When Pd3Cs2S4 (C2/m) is measured, the volume is 25.94 Å³/atom (diffraction). r²SCAN+rVV10 gives orthorhombic Pd₃Cs₂S₄ in Fmmm, No. 69 a volume per atom of 25.9 Å3/atom. r²SCAN+rVV10 gives cubic La₄Ge₃ in I-43d, No. 220 a heat of formation of -0.98 eV per atom.